- Sb₂Se₂Te, freestanding sheet, uniaxial strain of +2.25% in the sheet plane, transverse to the shortest primitive vector: r2SCAN electron effective mass m* 0.12 m₀
- hcp Mg in P63/mmc: PBEsol (remark: without LO-TO splitting) highest phonon wavenumber at q = 0 (without LO–TO splitting) 255 cm⁻¹ [measured: highest zone-centre phonon 7.23 THz (hcp, 290 K, Γ3+ mode, from force-constant fit to measured phonon data)]
- MgCd₂ZnO₄ in #47, 3 GPa: PET-OMat-S (machine-learned potential) average volume per atom 11.8 A^3/atom
- CuZnGe₂O₆ in #146, in the CuZnSn₂O₆ lattice: PBE (remark: doubtful) magnetic moment per atom 0.10 μ_B/atom
- Cu₂SbBr in #156, 1 GPa: PBE+D3(BJ) relative change in volume ΔV/V0 -2.672 %
- Cu₆PtGa in #123: PET-OMat-S (machine-learned potential) frequency of the lowest Γ-point optical mode (negative values denote imaginary frequencies) 96.69 cm⁻¹
- CaPdCl₆ in #148: RPBE ΔHf -1.24 eV per atom
- Cs₃Co₂F₉ in #194: r2SCAN magnetic moment per atom 0.57 μ_B/atom
- CuCrS₂ in #160, -1% biaxial strain parallel to (0001): LDA maximum atom-resolved spin moment 2.722 μB [measured: unstrained CuCrS2 (R3m): ordered moment 2.37 μB (for Cr, by neutron diffraction)]
- rock-salt ZrN, uniaxial [001] strain of -2.4%: optB86b-vdW density of states N(E) averaged over approximately EF ± 0.2 eV 0.323 states/eV per atom, mean Fermi velocity ⟨vF⟩ 10.25 10⁵ m/s, strain energy Es 12.35 meV atom⁻¹, longitudinal stress in uniaxial tension (+) or compression (−) -13.94 GPa
- Sn₂Si₄CGe₅ in #8, 6 GPa: PET-MAD-S 1.6 (machine-learned potential) average volume per atom 20.0 A^3/atom
- TaNb2N3 in Amm2, +1.5% uniaxial strain along [100], other dimensions held: PBEsol mean nearest-neighbour (NN) spacing 2.224 Å, shortest N nearest-neighbour distance 2.214 Å, longest center-to-vertex distance in the N coordination polyhedron 2.247 Å
- Cs₂Te₃ in #36: PBE+D3(BJ) calculated band-gap energy 0.52 eV
- GeSnSe4, sheet: PBEsol lattice parameter a 3.686 Å, lattice constant b 6.395 Å, mean nearest-neighbour (NN) spacing 2.591 Å, separation of the outermost nuclei along the surface normal 3.123 Å
- KLiBr₃ in #167: PBE+D4 average volume per atom 28.0 A^3/atom
- PdNi₃Ge₄ in #6: WC calculated band-gap energy 0.00 eV